formula  space group  case  method  remark  result  lab value
Ir1 Mn2 Pd1  P4/mmm, #123  -  PET-OMat-S (machine-learned potential)  not the ground state  shear modulus (Hill average) 61.97 GPa; Young's modulus (Hill average) 161.7 GPa; elastic constant C11 181.0 GPa; elastic constant C12 116.0 GPa; elastic constant C13 116.0 GPa; elastic constant C33 183.1 GPa  -
O1 P1 Ta1  P2₁/c, #14  -  MACE-MPA-0 (machine-learned potential)  doubtful: it relaxed to a cell whose proportions differ from the given one's by over 8%  shear modulus (Hill average) 37.70 GPa; Young's modulus (Hill average) 102.0 GPa; Poisson's ratio (Hill average) 0.352; longitudinal speed of sound in a polycrystal 4.342 km/s; transverse speed of sound in a polycrystal 2.074 km/s; elastic Debye temperature 285.5 K  -
Cs2Na2PBr  P4mm  -  DFT (PBE)  -  shear modulus (Hill average) 6.39 GPa; Young's modulus (Hill average) 16.36 GPa; elastic constant C11 28.74 GPa; elastic constant C12 2.23 GPa; elastic constant C13 8.47 GPa  -
Al2SeS  P-6m2  -  PET-MAD-S 1.6+D3(BJ) (machine-learned potential)  -  shear modulus (Hill average) 14.25 GPa; Young's modulus (Hill average) 35.93 GPa; elastic constant C11 108.9 GPa; elastic constant C12 32.78 GPa; elastic constant C13 7.39 GPa; elastic constant C33 14.46 GPa  -
Co1 Cu1 Ni1  P3m1, #156  -  MACE-MPA-0 (machine-learned potential)  -  shear modulus (Hill average) 80.05 GPa; Young's modulus (Hill average) 207.9 GPa; elastic constant C11 303.8 GPa; elastic constant C12 122.8 GPa; elastic constant C13 90.76 GPa; elastic constant C33 333.1 GPa  -
Nb1 Sc1 Ti6  P6̄m2, #187  -  MACE-MPA-0 (machine-learned potential)  -  shear modulus (Hill average) 23.57 GPa; Young's modulus (Hill average) 66.62 GPa; elastic constant C11 164.4 GPa; elastic constant C12 143.8 GPa; elastic constant C13 84.69 GPa; elastic constant C33 197.9 GPa  -
ordered Na₀.₅Li₀.₅S  P6₃/mmc, #194  -  DFT (PBEsol)  -  shear modulus (Hill average) 6.65 GPa; Young's modulus (Hill average) 18.67 GPa; elastic constant C11 50.38 GPa; elastic constant C12 42.93 GPa; elastic constant C13 5.86 GPa  -
ordered CdS₀.₅Se₀.₂₅Te₀.₂₅  P3m1, #156  -  MACE-MPA-0 (machine-learned potential)  -  shear modulus (Hill average) 13.66 GPa; Young's modulus (Hill average) 36.93 GPa; elastic constant C11 58.93 GPa; elastic constant C12 34.54 GPa; elastic constant C13 28.42 GPa; elastic constant C33 73.75 GPa  -
Ba2 O6 Ru1 Ta1  P4/mmm, #123  -  SevenNet-l3i5 (machine-learned potential)  -  shear modulus (Hill average) 75.40 GPa; Young's modulus (Hill average) 195.7 GPa; elastic constant C11 292.0 GPa; elastic constant C12 114.7 GPa; elastic constant C13 107.0 GPa; elastic constant C33 222.8 GPa  -
rock-salt scandium monoantimonide  Fm3̄m, #225  -  PET-OMAD-S (machine-learned potential)  -  shear modulus (Hill average) 36.36 GPa; Young's modulus (Hill average) 92.57 GPa; elastic constant C11 166.9 GPa; elastic constant C12 18.55 GPa; elastic constant C44 21.57 GPa; Poisson's ratio (Hill average) 0.273  -
Ba2TiZrO6  P4/mmm  on the lattice of Ba2HfZrO6  SevenNet-l3i5 (machine-learned potential)  -  shear modulus (Hill average) 80.67 GPa; Young's modulus (Hill average) 199.1 GPa; elastic constant C11 230.5 GPa; elastic constant C12 76.35 GPa; elastic constant C13 73.28 GPa; elastic constant C33 216.0 GPa  -
niobium monoarsenide (NbAs)  I4₁md, #109  on the lattice of NbP  DFT (r2SCAN)  -  shear modulus (Hill average) 112.9 GPa; Young's modulus (Hill average) 295.1 GPa; elastic constant C11 399.5 GPa; elastic constant C12 226.2 GPa; elastic constant C13 189.3 GPa; elastic constant C33 313.8 GPa  -
As1 Ga3 P2  Imm2, #44  -  MACE-MPA-0 (machine-learned potential)  -  shear modulus (Hill average) 42.42 GPa; Young's modulus (Hill average) 107.8 GPa; Poisson's ratio (Hill average) 0.271; Vickers hardness (empirical estimate) 6.405 GPa; longitudinal speed of sound in a polycrystal 5.532 km/s; transverse speed of sound in a polycrystal 3.103 km/s  -
Ga1 In1 Se3  R32, #155  -  MACE-MPA-0 (machine-learned potential)  -  shear modulus (Hill average) 6.59 GPa; Young's modulus (Hill average) 19.06 GPa; elastic constant C11 84.47 GPa; elastic constant C12 67.06 GPa; elastic constant C13 36.43 GPa; elastic constant C33 83.92 GPa  -
hexagonal molybdenum monophosphide  -  -  MACE-MPA-0 (machine-learned potential)  -  shear modulus (Hill average) 145.2 GPa; Young's modulus (Hill average) 363.4 GPa; elastic constant C11 410.4 GPa; elastic constant C12 138.9 GPa; elastic constant C13 155.1 GPa; elastic constant C33 480.1 GPa  -
Na2 Ni1 O4 V1  C2/m, #12  -  SevenNet-0 (machine-learned potential)  -  shear modulus (Hill average) 51.39 GPa; Young's modulus (Hill average) 132.1 GPa  -
ordered Mg₀.₅Cd₀.₅Cu₂O₃  Cm, #8  -  CHGNet 0.3.0 (machine-learned potential)  -  shear modulus (Hill average) 8.19 GPa; Young's modulus (Hill average) 24.00 GPa; Poisson's ratio (Hill average) 0.465; longitudinal speed of sound in a polycrystal 4.840 km/s; transverse speed of sound in a polycrystal 1.234 km/s; elastic Debye temperature 180.6 K  -
Fe2PtPd  P4/mmm  -  EAM (force field)  -  shear modulus (Hill average) 55.44 GPa; Young's modulus (Hill average) 151.8 GPa; elastic constant C11 256.1 GPa; elastic constant C12 171.9 GPa; elastic constant C13 178.4 GPa; elastic constant C33 199.3 GPa  -
Ag4CuNiSn2  Pm  -  PET-OMat-S (machine-learned potential)  -  shear modulus (Hill average) 22.18 GPa; Young's modulus (Hill average) 61.05 GPa  -
Ti2Nb5  C2/m  -  MACE-MPA-0 (machine-learned potential)  -  shear modulus (Hill average) 19.78 GPa; Young's modulus (Hill average) 56.61 GPa  -
C6 Ta5 Ti1  Cmmm, #65  -  MACE-MPA-0 (machine-learned potential)  -  shear modulus (Hill average) 219.9 GPa; Young's modulus (Hill average) 547.9 GPa  C6 Ta5 Ti1 (alloy, Fm-3m): Young's modulus = 544 GPa
Sn3Si5  P3m1  -  GFN1-xTB (tight binding)  -  shear modulus (Hill average) 19.56 GPa; Young's modulus (Hill average) 53.40 GPa; elastic constant C11 94.04 GPa; elastic constant C12 46.41 GPa; elastic constant C13 47.55 GPa; elastic constant C33 130.8 GPa  -
Ba4 In1 Nb1 O8  C2/m, #12  -  MACE-MPA-0 (machine-learned potential)  -  shear modulus (Hill average) 47.28 GPa; Young's modulus (Hill average) 121.9 GPa; Poisson's ratio (Hill average) 0.289; longitudinal speed of sound in a polycrystal 5.120 km/s; transverse speed of sound in a polycrystal 2.790 km/s; elastic Debye temperature 358.4 K  -
cubic PbZrO3  Pm-3m  -  DFT (PBE)  -  shear modulus (Hill average) 79.97 GPa; Young's modulus (Hill average) 205.2 GPa; elastic constant C11 295.1 GPa; elastic constant C12 89.03 GPa; elastic constant C44 67.45 GPa  C11 = 212 GPa (cubic perovskite, single crystal, paraelectric phase, 151 K above Tc, slightly clamped, Brillouin light scattering), C44 = 62.6 GPa (cubic perovskite, single crystal, paraelectric phase, close to the antiferroelectric transition temperature, Brillouin light scattering)
ordered ZnGa₀.₅Al₁.₅O₄  R3̄m, #166  -  MACE-MPA-0 (machine-learned potential)  -  shear modulus (Hill average) 90.42 GPa; Young's modulus (Hill average) 233.1 GPa; elastic constant C11 325.5 GPa; elastic constant C12 121.3 GPa; elastic constant C13 102.7 GPa; elastic constant C33 353.4 GPa  -
akimotoite (MgSiO3)  R-3  -  rigid-ion Morse (force field)  -  shear modulus (Hill average) 76.77 GPa; Young's modulus (Hill average) 202.9 GPa; elastic constant C11 361.7 GPa; elastic constant C12 154.0 GPa; elastic constant C13 81.89 GPa; elastic constant C33 353.9 GPa  shear modulus = 132 GPa (ilmenite, 298 K, Voigt-Reuss-Hill average), C11 = 472 GPa (ilmenite, single crystal), C12 = 168 GPa (ilmenite structure, 298 K), C13 = 78 GPa (single crystal, Brillouin spectroscopy at room conditions), C33 = 368 GPa (single crystal, Brillouin spectroscopy at room conditions); MgSiO3 (phase not stated): Young's modulus = 90 GPa (ceramic)
B2 RuTi  Pm-3m  -  PET-OMAD-S (machine-learned potential)  -  shear modulus (Hill average) 103.1 GPa; Young's modulus (Hill average) 265.0 GPa; elastic constant C11 396.4 GPa; elastic constant C12 110.9 GPa; elastic constant C44 82.69 GPa; Poisson's ratio (Hill average) 0.286  -
Cd3 S1 Se1 Te1  P3m1, #156  -  DFT (PBEsol)  -  shear modulus (Hill average) 14.64 GPa; Young's modulus (Hill average) 40.00 GPa; elastic constant C11 73.26 GPa; elastic constant C12 39.57 GPa; elastic constant C13 35.28 GPa; elastic constant C33 80.70 GPa  -
Al5 Ni2  P6₃/mmc, #194  -  EAM (force field)  doubtful: it relaxed to a cell whose proportions differ from the given one's by over 8%  shear modulus (Hill average) 24.49 GPa; Young's modulus (Hill average) 67.11 GPa; elastic constant C11 117.0 GPa; elastic constant C12 68.62 GPa; elastic constant C13 72.18 GPa; elastic constant C33 115.5 GPa  -
Ge2 Si1  P3m1, #156  -  DFT (PBE)  -  shear modulus (Hill average) 52.37 GPa; Young's modulus (Hill average) 125.8 GPa; elastic constant C11 147.1 GPa; elastic constant C12 36.46 GPa; elastic constant C13 27.10 GPa  -
InGa2As2Sb  I-4m2  -  DFT (PBEsol)  -  shear modulus (Hill average) 31.65 GPa; Young's modulus (Hill average) 80.25 GPa; elastic constant C11 104.3 GPa; elastic constant C12 24.74 GPa; elastic constant C13 43.02 GPa; elastic constant C33 87.80 GPa  -
HgZnBiI  P3m1  -  PET-MAD-S 1.6+D3(BJ) (machine-learned potential)  -  shear modulus (Hill average) 11.83 GPa; Young's modulus (Hill average) 31.36 GPa; elastic constant C11 44.95 GPa; elastic constant C12 25.26 GPa; elastic constant C13 17.15 GPa; elastic constant C33 60.10 GPa  -